Simulation summary

When PtPS (P21/c) is calculated with HSEsol, the magnetic moment is 0.00 Bohr magnetons per atom.
When PaB2O5 (I41/amd) is calculated with DFT-r2SCAN, the formation energy is -3.02 eV/atom.
When CsCa2Br5 (I4/mcm) (gap: HSE06) is calculated with the Bethe-Salpeter equation (on r2SCAN's bands), the BSE-calculated electron–hole binding energy of the lowest-lying spin-singlet exciton is 0.951 eV, the energy of the first bright exciton relative to the lowest singlet exciton is 182 meV, the total oscillator strength density of the lowest-lying bright exciton is 0.27 per nm³, the oscillator strength of the first bright exciton along its strongest polarization direction is 0.4 per nm³ and the E(S_1) − E(T_1) is 19.0 meV.
When Ti3Pd5 (P4/mmm) is calculated with DFT-r2SCAN, the formation energy is -0.63 eV/atom.
When TiVB3 (Cmcm) is calculated with DFT-r2SCAN, the magnetic moment is 0.00 Bohr magnetons per atom.
We ran DFT-r2SCAN on HgAuF4 (P-1) and found that its formation energy is -1.28 eV/atom.
When UCo (I213) is calculated with DFT-PBE, the mass density is 15.72 g cm⁻³, the energy relative to competing phases is -82 meV per atom, the atomization energy per atom is 5.91 eV/atom and the density of states at the Fermi energy is 1.35 per eV per atom. Measurements on it find a density of 15.37 g/cm³ (body-centered cubic).
When LuHBr (R-3m) is calculated with DFT-PBE, the formation energy is -1.17 eV/atom.
We ran DFT-HSE06 on Na2Te (Fm-3m) and found that its atomic volume is 32.1 Å3/atom. In the lab, Na2Te (Fm-3m) shows a volume of 32.42 Å³/atom (diffraction).
When rhodium sesquioxide (Rh2O3) (P21/m) is calculated with DD-r2SCANH with spin-orbit coupling, the computed energy gap is 1.73 eV. In experiments on Rh2O3 (Rh2O3-I, corundum, R-3c), the optical gap is 1.22 eV (indirect, weak transition near 830 nm, reflectance).
We ran r2SCAN+D4 on (SCl2)(PSCl3) (P1) and found that its mass density is 1.93 g cm⁻³ and its energy relative to competing phases is 65 meV per atom.
We ran DFT-r2SCAN on PdWO4 (C2/c) and found that its shear modulus is 39 GPa and its Young's modulus is 97 GPa.